Computed values

We ran DFT-PBEsol on wurtzite magnesium telluride (P6₃mc, No. 186) and found that its volume is 33.4 Å³ per atom. Experimentally, MgTe (P63mc) has a volume of 33.00 Å³/atom (diffraction). We ran r2SCAN+D3(BJ) on Hf₂Se₄Te₂Zr (P-3m1, No. 164) (+1% biaxial strain parallel to (0001)) (remark: doubtful: the gap is so narrow that the bands may be crossed or inverted) and found that its theoretical min. direct gap is 0.508 eV. When AgC₂Rb (P4₂/mmc, No. 131) is calculated with DFT-HSE06, the theoretical E_g is 3.80 eV. When MoSTe (P6₃mc, No. 186) is calculated with HSE06@PBE, the theoretical E_g is 0.88 eV. When Cu₂LaLuO₅ (Cm, No. 8) (+1.2% uniaxial strain parallel to [010]) is calculated with DFT-r2SCAN, the longest Lu–neighbour distance in the first coordination sphere is 2.660 Å and the mean transverse normal strain is -0.345 %. When AgLa₂OSb₂ (C2/m, No. 12) is calculated with BLYP, the D(E) averaged from about 0.4 eV below to about 0.4 eV above E_F is 0.175 states/eV per atom. We ran SevenNet-0+D3(BJ) (machine-learned potential) on BIn₆Sb₇ (R3, No. 146) and found that its bulk modulus B is 41 GPa. When Hf₂O₈Pb₂Zr (C2/m, No. 12) is calculated with rSCAN, the harmonic average of the effective mass of holes over crystal directions is 0.772 m₀ and the median energy of optical excitations is 7.478 eV.